compound & symmetry & case & functional & volume [Å³ per atom] & measured \\
\hline
rhombohedral Zr$_6$AlO & R$\bar{3}$ & - & MACE-MPA-0 (machine-learned potential) & 19.6 & - \\
rhombohedral InGa$_3$AlN$_5$ & R3m & +0.8% biaxial strain in the (0001) plane & HISS & 11.9 & - \\
orthorhombic V$_2$TaSn & Cmcm & - & BEEF-vdW & 16.5 & - \\
tetragonal IrPt & P4/nmm & - & GGA-PBEsol & 14.6 & - \\
trigonal TiCr$_2$CN$_2$ & P3m1 & - & PET-OMat-S (machine-learned potential) & 8.6 & - \\
trigonal HfNbMoN$_3$ & P312 & - & PET-OMat-S (machine-learned potential) & 11.1 & - \\
monoclinic Sc$_2$InGaN$_4$ & Pm & - & WC & 13.9 & - \\
monoclinic Rh$_2$Co$_3$Ni & C2/m & - & GGA-PBEsol & 11.6 & - \\
cubic LiZrPdGa & F$\bar{4}$3m & - & GGA-PBEsol & 15.3 & - \\
orthorhombic InGa$_3$N$_4$ & Pmm2 & at 16 GPa & GGA-PBEsol & 11.4 & - \\
grumiplucite (HgBi$_2$S$_4$) & - & - & r²SCAN & 26.2 & volume = 25.32 Å³/atom (diffraction) \\
HfRh2Zn & Fm-3m & - & GGA-PBEsol & 14.9 & - \\
hexagonal HfTiAg$_4$Al$_2$ & P$\bar{6}$m2 & - & PET-OMat-S (machine-learned potential) & 18.1 & - \\
ZrAuGa & P63mc & - & PET-OMat-S (machine-learned potential) & 18.9 & - \\
rhombohedral Ba$_2$AuSb & R$\bar{3}$m & - & HSE & 35.4 & - \\
tetragonal SrAuPtSi$_2$ & I$\bar{4}$m2 & - & r2SCAN+SOC & 19.0 & - \\